DFT results

DFT (r2SCAN) predicts that As1 Pd1 Tb1 [P63mc] has a volumetric mass density of 9.44 g cm⁻³, an energy relative to competing phases of 11 meV atom⁻¹ and a DOS at E_F of 0.12 per eV per atom.
r2SCAN+U predicts that MgWOF5 [P4] has a rigidity modulus of 34 GPa and a Young's modulus of 82 GPa.
DFT (r2SCAN) gives Cu4AlSi [C2/m] a volume per atom of 12.0 Å³ per atom.
hybrid DFT (HSE06) predicts that Cr1 Li1 S4 V2 [P3m1] has a calculated band-gap energy of 0.19 eV.
DFT (r2SCAN) predicts that Ga1 O2 Pd1 [R-3m] has a net magnetic moment μ of 0.00 μ_B/atom.
DFT (r2SCAN) gives TaWN [P4/nmm] a volumetric mass density of 16.88 g cm⁻³, an atomisation energy per atom of 7.73 eV atom⁻¹ and a DOS at E_F of 0.22 per eV per atom.
DFT (r2SCAN) gives In1 Nb2 Ti2 Zr1 [P4mm] a bulk modulus B of 113 GPa.
r2SCAN+U gives Na2MgMnF6 [P21/c] a volume per atom of 11.9 Å³ per atom.
DFT (r2SCAN) gives Re8 Ru1 W1 [Amm2] a net magnetic moment μ of 0.00 μ_B/atom.
DFT-PBEsol gives Ba3Bi4O12 [Im-3] a logarithmic average phonon frequency ω_log of 37.4 meV, a λ_L (clean limit) of 85 nm, a clean-limit coherence length of 380 nm, a superconducting gap variation over the Fermi surface of 17 % and a λ⟨ω²⟩ of 1016 meV².
Experimentally, Zn3V2O8 (Cmce) has a band gap of 2.96 eV (powder, UV-vis absorption edge with integrating sphere). hybrid DFT (HSE06) predicts that Zn3V2O8 [Cmce] has a calculated lowest direct bandgap of 4.40 eV.
DFT (r2SCAN) predicts that Hf5 Te4 [I4/m] has a volumetric mass density of 10.69 g cm⁻³, an energy relative to competing phases of 27 meV atom⁻¹, an atomisation energy per atom of 5.26 eV atom⁻¹ and a DOS at E_F of 0.58 per eV per atom.